DFT results

- AtCl3 [Cmc21]: HSE06+D3(BJ) calculated width of the largest electronic gap close to EF 2.387 eV, calculated energy gap between occupied and unoccupied states 2.387 eV
- FeF2 [Pa-3]: HSEsol calculated width of the largest electronic gap close to EF 3.104 eV, calculated energy gap between occupied and unoccupied states 3.104 eV, largest local spin magnetic moment μ_spin 3.750 μ_B; vs expt.: FeF2 (rutile, P42/mnm): ordered moment = 4.05 μB (powder, for Fe, neutron diffraction)
- BaSrGa4O8 [P-31m], neutral vacancy on the O sublattice (2-fold site), 42-atom cell: PBE0 calculated width of the largest electronic gap close to EF 4.468 eV, calculated energy gap between occupied and unoccupied states 4.468 eV
- SiO2 [I-42d]: LDA calculated width of the largest electronic gap close to EF 5.706 eV, calculated energy gap between occupied and unoccupied states 5.706 eV; vs expt.: SiO2 (phase not stated): band gap = 9.0 eV (300 K)
- Sn2TiO4 [P42/mbc]: DD-RSH-CAM calculated width of the largest electronic gap close to EF 2.408 eV, calculated energy gap between occupied and unoccupied states 2.408 eV; vs expt.: optical gap = 1.5 eV (roughly, the onset of the photovoltage, at an unstated temperature, by surface photovoltage spectroscopy, on a powder)
- Ga7P3As3Sb [Imm2], Si replacing Ga (site 7 of 7), 1 in 14: SG4 (remark: doubtful) calculated width of the largest electronic gap close to EF 0.209 eV
- YCuO3 [Pbcm]: SG4 calculated width of the largest electronic gap close to EF 0.980 eV, calculated energy gap between occupied and unoccupied states 0.980 eV
- Ga7N3As4 [R3], S replacing N, 1 in 6: HSE06 calculated width of the largest electronic gap close to EF 0.977 eV, calculated energy gap between occupied and unoccupied states 0.000 eV
- CsRbLi2Br4 [Amm2]: HISS calculated width of the largest electronic gap close to EF 6.096 eV, calculated energy gap between occupied and unoccupied states 6.096 eV
- Mg2HgZn5S8 [P3m1], Sb replacing S (site 3 of 8), 1 in 24: B1WC calculated width of the largest electronic gap close to EF 1.330 eV, calculated energy gap between occupied and unoccupied states 0.000 eV
- tetragonal potassium niobium oxide, S replacing O (next to 2 Nb), 1 in 24: r2SCAN calculated width of the largest electronic gap close to EF 1.324 eV, calculated energy gap between occupied and unoccupied states 1.324 eV
- SnGeSi12 [R3m]: r²SCAN0 calculated width of the largest electronic gap close to EF 1.119 eV, calculated energy gap between occupied and unoccupied states 1.119 eV
- LiLa2FeO6 [R-3]: HISS (remark: not the ground state) calculated width of the largest electronic gap close to EF 2.868 eV, calculated energy gap between occupied and unoccupied states 2.868 eV, largest local spin magnetic moment μ_spin 2.847 μ_B
- In2Ga3Al3P8 [Pm], Cd replacing In (site 1 of 2), 1 in 4: HSE06 calculated width of the largest electronic gap close to EF 1.811 eV, calculated energy gap between occupied and unoccupied states 0.000 eV
- rocksalt scandium mononitride [Fm-3m]: HSE06 calculated width of the largest electronic gap close to EF 0.904 eV, calculated energy gap between occupied and unoccupied states 0.904 eV; vs expt.: band gap = 0.9 eV
- niobium oxide triiodide (NbOI3) [C2]: rVV10 calculated width of the largest electronic gap close to EF 0.665 eV, calculated energy gap between occupied and unoccupied states 0.665 eV
- calcium scandate (CaSc2O4) [I41/amd], S replacing O, 1 in 16: HSE06 calculated width of the largest electronic gap close to EF 4.580 eV, calculated energy gap between occupied and unoccupied states 4.580 eV
- Cd3HgSe4 [Pm], In replacing Cd (site 1 of 3), 1 in 12: TASK calculated width of the largest electronic gap close to EF 1.161 eV, calculated energy gap between occupied and unoccupied states 0.000 eV
- Zn2Si2As3Sb [C2]: GW (G0W0 from HSE06) calculated width of the largest electronic gap close to EF 1.352 eV, calculated energy gap between occupied and unoccupied states 1.352 eV
- InAl4Sb5 [I-4m2], neutral vacancy on the Sb sublattice (site 3 of 3), 30-atom cell: HSE06 (remark: doubtful: the run may have ended in a false, metastable or unconverged electronic or spin state) calculated width of the largest electronic gap close to EF 0.413 eV, calculated energy gap between occupied and unoccupied states 0.000 eV, total magnetization of the cell 0.000 μ_B, largest local spin magnetic moment μ_spin 0.000 μ_B
- tetradymite-type Bi2Se2Te: rev-vdW-DF2 calculated width of the largest electronic gap close to EF 0.488 eV, calculated energy gap between occupied and unoccupied states 0.488 eV; vs expt.: Bi2Se2Te (alloy, R-3m): band gap = 0.25 eV (ARPES at 10-80 K)
- K2CaCdSb2 [P-4m2], Zn replacing Cd, 1 in 4: r²SCAN+D4 calculated width of the largest electronic gap close to EF 1.115 eV, calculated energy gap between occupied and unoccupied states 1.115 eV
- In8PAs7 [Amm2], Fe substituting for In (site 3 of 5), 1 in 16: HSE06 calculated width of the largest electronic gap close to EF 0.575 eV, calculated energy gap between occupied and unoccupied states 0.575 eV, total magnetization of the cell 5 μ_B, largest local spin magnetic moment μ_spin 3.829 μ_B
- Rb2MnBr4 [I4/mmm], Sr replacing Rb, 1 in 8: M05 calculated width of the largest electronic gap close to EF 4.019 eV, total magnetization of the cell 1 μ_B, largest local spin magnetic moment μ_spin 4.834 μ_B
- SrClBr [Pm]: N12 calculated width of the largest electronic gap close to EF 4.829 eV, calculated energy gap between occupied and unoccupied states 4.829 eV
- GeS2 [P42/nmc], Co substituting for Ge, 1 in 8: DD-r²SCANH (remark: doubtful: the moment doesn't fit the electron count, so bands are partly filled on this k-mesh) calculated width of the largest electronic gap close to EF 0.650 eV, calculated energy gap between occupied and unoccupied states 0.000 eV, total magnetization of the cell 2.5 μ_B, largest local spin magnetic moment μ_spin 2.253 μ_B; vs expt.: undoped GeS2 (amorphous): optical gap = 3.15 eV
- Sb2AsS2 [C2/m], B replacing As, 1 in 6: HISS+SOC calculated width of the largest electronic gap close to EF 1.040 eV, calculated energy gap between occupied and unoccupied states 1.040 eV
- Hf2Sn2Ge4SO15 [Cm], close pair: PBEsol (remark: doubtful: the cells may differ in a second way, such as a distortion that only some of them made, so their differences needn't come from the stated change) calculated width of the largest electronic gap close to EF 1.007 eV, calculated energy gap between occupied and unoccupied states 1.007 eV
- titanium orthosilicate (TiSiO4) [P-421m], neutral native O interstitial, 48-atom cell: r²SCAN+rVV10 calculated width of the largest electronic gap close to EF 2.221 eV, calculated energy gap between occupied and unoccupied states 2.221 eV
- In3Ga3AlAs7 [P1], neutral As-on-In antisite defect (site 2 of 3), 28-atom cell: HISS calculated width of the largest electronic gap close to EF 0.543 eV, calculated energy gap between occupied and unoccupied states 0.543 eV
- Ba2CuF6 [Cmce], neutral vacancy on the F sublattice (3-fold site), 36-atom cell: DSH (remark: doubtful) calculated width of the largest electronic gap close to EF 3.123 eV
- Lu2C3N6 [R32], Ge substituting for N, 1 in 18: HSE06 calculated width of the largest electronic gap close to EF 1.409 eV, calculated energy gap between occupied and unoccupied states 0.965 eV, total magnetization of the cell 1 μ_B, largest local spin magnetic moment μ_spin 0.110 μ_B